How well do first-principles methods describe K3LiSiO4 (P21/c)?

Volume
- calculated, DFT (r2SCAN): 15.2 Å³/atom
- experiment: 15.41 Å³/atom (diffraction)